Simulation summary

DFT-r2SCAN gives KO12Sr3Ta2Ti2 (space group P4/mmm) an E_form of -3.3 eV atom⁻¹. r2SCAN+rVV10 predicts that a (10-10)-oriented CCsO4Sc surface (space group P-62m) has an ionisation energy of 5.5 eV. DFT-r2SCAN gives Al4Sc (space group Cmmm) a width of the energy window where the principal components of Re ε differ in sign of 0.00 eV, a chroma of 2, a lightness in CIE L*a*b* colour space of 86, a redness (a*) of 0.00, a b* color value (+ yellow, − blue) of 2 and a lowest of the three principal plasma energies of 4.12 eV. DFT-r2SCAN predicts that La3O3Sb (space group Fmmm) has a calculated energy band gap of 1.0 eV. DFT-r2SCAN predicts that S2Si (space group I-42d) has a frequency of the highest optical mode at q = 0 neglecting LO–TO splitting of 598 1/cm, a frequency of the most intense Raman mode in the 120–400 cm⁻¹ range of 384 1/cm, an absolute Raman efficiency of the dominant line in the 120–400 cm⁻¹ window of 155.6 10⁻⁹ per cm and steradian, an integrated intensity of the strongest Raman peak between 120 and 400 cm⁻¹ relative to the whole spectrum of 33 % and a combined scattering efficiency of all Raman peaks from 120 to 400 cm⁻¹ (longitudinal optical phonons omitted) of 329.4 10⁻⁹ per cm and steradian. Experimentally, S2Si (bulk chain structure of edge-sharing tetrahedra, Ibam) has a highest zone-centre phonon of 630 cm⁻¹ (Raman). DFT-r2SCAN gives Ag3Au3In (space group R3) an atomic volume of 18 A^3/atom. DFT-r2SCAN gives Lu5Ir3 (space group P63/mcm) an atomic volume of 22 A^3/atom. DFT-r2SCAN gives ScNiGa2 (space group Cmcm) a K0 of 119 GPa. HSE06, on the structure from r2SCAN+U predicts that monoclinic CuO (space group C2/c) has a HSE06 electronic dielectric constant of 5.21. Measurements on CuO (C2/c) find an electronic permittivity of 6.45 (polycrystal, ellipsometry). DFT-PBEsol predicts that Dy3PbB (space group Pm-3m) has a K0 of 67 GPa. HSE06, on the structure from r2SCAN+U, of the electrons alone, at long wavelengths gives Cu2GeNa4O8Ti (space group P-1) an optical index n of 1.943 and a birefringence magnitude of 0.372. r2SCAN+rVV10 gives Bi2Co3CuSnZr3 (space group Imm2) a G-modulus of 64 GPa and a Young's modulus of 167 GPa. r2SCANh gives As6MgSSi3Zn3 (space group R3) a low-frequency dielectric constant of 11. r2SCAN+rVV10 predicts that NdSe2Tl (space group R-3m) (remark: 4f moments left out) has a net magnetization of 0.0 μB per atom. r2SCAN, of the electrons alone, at long wavelengths gives MgNb2O4 (space group Pbcn) a birefringence magnitude of 1.337 and an optical index n of 2.861. r2SCAN+rVV10 gives CoSn3F3 (space group R3m) a calculated smallest direct gap of 1.09 eV. r2SCAN+DMFT at 600 K with a fixed double counting predicts that Co8Fe4Ga3Ge (space group R-3m) has a relative change in ρ at one-tenth of the assumed scattering rate of 8 %, a paramagnetic PF (DMFT, 600 K) of 3.2 μW/(cm K²) and an electronic thermal conductivity κe in the paramagnetic state at 600 K from DMFT of 8.8 W/m·K. r2SCAN+rVV10 predicts that a (010)-oriented AsCs2InTe surface (space group Ima2) has an E_surf of 0.2 J/m^2. DFT-r2SCAN predicts that CaN4Ti3 (space group P63/mmc) has a G-modulus of 166 GPa and a Young's modulus of 405 GPa. DFT-HSE06 predicts that PbPoSn2Te2 (space group Pnma) has an electron Fermi-surface complexity factor calculated with the HSE06 hybrid functional of 5.6, a HSE06 electron effective mass along the lightest direction of 0.08 m0, a HSE06 electron effective mass along the heaviest direction of 1.06 m0, a minimum vertical separation between the two lowest conduction bands near the CBM (HSE06) of 0.08 eV, an assured electron complexity factor (HSE06) of 5.6 and an assured HSE06 electron DOS effective mass of 0.63 m0. DFT-r2SCAN gives GeNi (space group P63/mmc) a mass density of 7.93 g/cm3, a decomposition energy ΔEd (compound minus competing phases) of 28 meV/atom, a cohesive energy per atom of 4.50 eV atom⁻¹ and a density of states at the Fermi level of 0.44 per eV per atom. r2SCAN+rVV10 gives the (100) surface of CdZnSb4 (space group F222) (remark: may be polar) an E_surf of 0.6 J/m^2. r2SCAN+U predicts that Cu2O3Sr (space group Cmmm) has an atomic volume of 13 A^3/atom. r2SCAN+rVV10 gives AlHf3S6 (space group I41/amd) a width of the energy window where the principal components of Re ε differ in sign of 0.18 eV, a chroma of 18, a lightness in CIE L*a*b* colour space of 51, a redness (a*) of 18, a b* color value (+ yellow, − blue) of 1 and a lowest of the three principal plasma energies of 1.18 eV. DFT-r2SCAN predicts that Rb3Ca2VMo2O12 (space group C2) has a net magnetization of 0.0 μB per atom. linear response in r2SCAN gives TiNb2C3 (space group C2/m) an electron-phonon coupling strength of 0.67. HSE06+D3 gives Bi2Se4Sn (space group R-3m) a net magnetization of 0.0 μB per atom. the Bethe-Salpeter equation (on r2SCAN's bands, from G0W0's gap) predicts that B2F2O7P2 (space group R-3) (gap: G0W0) has a calculated first bright exciton energy (based on the G0W0 gap) of 10.06 eV. DFT-r2SCAN gives CsBaP (space group Pnma) a G-modulus of 10 GPa and a Young's modulus of 26 GPa. r2SCAN, averaged at 300 K, over all directions predicts that cubic HfO2 (space group Fm-3m) has an average effective mass of holes of 0.73 m0. DFT-r2SCAN predicts that a (0001)-oriented Ga2Li4Ni surface (space group R-3m) (NM calculation) has a work function φ of 3.0 eV. r2SCAN+rVV10 with independent particles and HSE06's gap, where absorption reaches 1 per μm gives B6LiSi (space group Cmce) (gap: HSE06, wavelength: 350, thickness: 500) (remark: by direct transitions alone, 0.54 eV above the indirect gap) an E(α = 1 μm⁻¹) of 2.89 eV.